First-principles data

When Cu2PbSTeSe (P21) is calculated with r²SCAN, the near-Fermi-level density of states (DOS, window half-width ≈ 0.4 eV) is 0.673 states/eV per atom.

We ran LDA (VWN) on hexagonal ZrO (+5.4% shear, axes [0001] and [1-100]) and found that its near-Fermi-level density of states (DOS, window half-width ≈ 0.2 eV) is 0.072 states/eV per atom.

We ran GGA-PBEsol on Ni6AlSi (#123) and found that its formation energy from the elements is -0.49 eV/atom.

When Ta3Ti3CN2 (P3m1) is calculated with PET-OMAD-S (machine-learned potential), the bulk modulus is 205 GPa.

When SnTl2Se2O8 (#166) is calculated with GGA-PBEsol, the electron effective mass is 0.59 m₀.

We ran HSE on ZnGa4P4S (R3m) and found that its calculated min. direct gap is 2.402 eV and its orientationally averaged effective hole mass (harmonic average) is 0.290 m₀.

We ran vdW-DF3-opt1 on SnSe2 (#166) (at 1.5 GPa) and found that its volume is 25.0 Å^3/atom. Experiment gives SnSe2 (P-3m1) at ambient pressure a volume of 25.73 Å³/atom (diffraction).

We ran r²SCAN on In2Sc2AlN5 (#160) and found that its orientationally averaged effective hole mass (harmonic average) is 0.584 m₀.